First-principles data

* (10-10) Cu2Zn surface (P-3m1, No. 164): DFT-r2SCAN WF 4.5 eV
* (001) Fe2GaNi5 surface (Fmmm, No. 69): DFT-r2SCAN γ_surf 2.2 J/m2
* Fe3Mo5N8 (C2/m, No. 12): DFT-r2SCAN formation energy per atom -0.4 eV atom⁻¹
* NdPrSb4 (C2/m, No. 12): DFT-PBEsol Hubbard-I promotion energy of an f electron into empty conduction states 4.0 eV
* Ho4O12Zr3 (P-1, No. 2): DFT-HSE06 lattice thermal conductivity along the most conductive direction at 300 K from the Boltzmann transport equation with HSE06 6.63 W/mK
* tetragonal GeS2 (I-42d, No. 122): DFT-PBEsol bulk elastic modulus 21 GPa [experiment: GeS2 (amorphous): bulk modulus 13.5 GPa]
* O7Rb2Te3 (P-1, No. 2): DFT-r2SCAN formation energy per atom -1.3 eV atom⁻¹
* Hf2NNi (Cmcm, No. 63): DFT-r2SCAN current spin polarization P (majority minus minority) 0.00 %, smallest principal plasma frequency 3.37 eV, largest principal value of the plasma frequency tensor 4.36 eV, resistivity–mean free path product 14.0 10⁻¹⁶ Ω m², ρλ along the best axis 12.2 10⁻¹⁶ Ω m², ρλ along the worst axis 16.9 10⁻¹⁶ Ω m²
* face-centered cubic Ru: r2SCAN+DMFT at 600 K with a fixed double counting, paramagnetic, with an assumed rate for phonons (remark: with mostly assumed scattering) ρ(T = 600 K) calculated within DMFT 6.00 μΩ·cm, DMFT Seebeck coefficient at 600 K -4.5 μV K⁻¹
* Ca2P2Se6 (P2_1/c, No. 14): DD-r2SCANH with spin-orbit coupling calculated band-gap energy 3.5 eV
* langasite-type Ba3Fe3O14Si2Ta: DFT-HSE06 calculated band-gap energy 4.1 eV
* Li4MnO6Pb (C2, No. 5): Boltzmann equation in r2SCAN+U coherence fraction κ_C/κ_L at 300 K (r2SCAN+U, BTE) 22.31 %, average frequency-normalised phonon broadening at 300 K at the r2SCAN+U level 6.9 %
* HoPtGe2 (Immm): DFT-r2SCAN volume 19 Å3/atom [experiment: volume 18.88 Å³/atom (diffraction)]
* (110) half-Heusler CoMnSb surface (F-43m, No. 216): DFT-r2SCAN γ_surf 1.4 J/m2
* (114) AsTa surface (I4_1md, No. 109): DFT-r2SCAN γ_surf 2.1 J/m2
* O3ScY (Pnma, No. 62), temperature: 300: Boltzmann equation in PET-MAD, on a structure that the potential relaxed and DFT didn't average lattice thermal conductivity at 300 K from the Boltzmann transport equation with a machine-learned potential 4.56 W/mK, MLIP-BTE lattice thermal conductivity κ_L in the best-conducting direction at 300 K 5.18 W/mK, lowest directional lattice thermal conductivity at 300 K from the Boltzmann transport equation with a machine-learning interatomic potential 3.76 W/mK, anisotropy factor κ_lat(max)/κ_lat(min) at T = 300 K from the BTE with MLIP force constants 1.38, average isotopically pure lattice thermal conductivity at 300 K (BTE, machine-learning potential) 4.56 W/mK, average fractional linewidth Γ/ω at T = 300 K from the phonon BTE with an ML potential 2.72 % [experiment: O3ScY (cubic sesquioxide, Ia-3): thermal conductivity 4.1 W/(m K) (single crystal, undoped)]